First-principles data

HSE predicts that Rh3 Sb1 (No. 221) has a volume of 14.9 Å³ per atom.

GGA-PBEsol gives ZnSiAsP (I212121) (1 + 1 superlattice) a volume of 20.0 Å³ per atom.

In experiments on B1 Cr2 (I4/mcm), the volume is 9.67 Å³/atom (diffraction). r²SCAN predicts that B1 Cr2 (No. 140) has a volume of 9.2 Å³ per atom.

PET-OMat-S (machine-learned potential) predicts that Al2 Cu2 Hf1 Ni2 Zr1 (No. 156) (1 + 1 superlattice) has a volume of 14.9 Å³ per atom.

Measurements on In1 O3 Y1 (P63cm) find a volume of 13.86 Å³/atom (diffraction). MACE-MPA-0 (machine-learned potential) gives In1 O3 Y1 (No. 194) a volume of 14.6 Å³ per atom.

GGA-PBEsol gives Au1 Sb1 Sn4 (No. 166) a volume of 27.3 Å³ per atom.

Experiment gives V3Si (Pm-3n) a volume of 13.03 Å³/atom (diffraction). HSE gives A15 V3Si (Pm-3n) a volume of 12.7 Å³ per atom.

HSE gives Pd1 Pt1 Sb2 Yb2 (No. 31) (2 + 2 superlattice) a volume of 24.3 Å³ per atom.

r2SCAN+D3(BJ)-ATM predicts that In1 Mg2 Pt3 (No. 123) has a volume of 16.2 Å³ per atom.

r2SCAN+D3(BJ) gives Ge1 S2 Se2 Si1 (No. 12) (2 + 2 superlattice) a volume of 26.8 Å³ per atom.

GGA-PBEsol predicts that Al2 K2 S3 Se1 (No. 8) has a volume of 20.9 Å³ per atom.

In the lab, Ni (Fm-3m) shows a volume of 10.94 Å³/atom (diffraction). GGA-PBEsol gives Ni (No. 225) a volume of 10.4 Å³ per atom.